First-principles data

With MACE-MPA-0 (machine-learned potential), we obtain for La4PTe2S [P2/m] a V/N of 30 Å³/atom.
Calculations on TaP [I41md] with LAK yield a V/N of 16 Å³/atom.
Calculations on Fe9CoPt2 [C2/m] with EAM (force field) yield a V/N of 12 Å³/atom.
Calculations on bismuth oxyselenide [I4/mmm] (under uniaxial strain of -1.5% in the [100] direction) with LAK yield a V/N of 19 Å³/atom. In experiments on unstrained Bi2O2Se (I4/mmm), the volume is 18.49 Å³/atom (diffraction).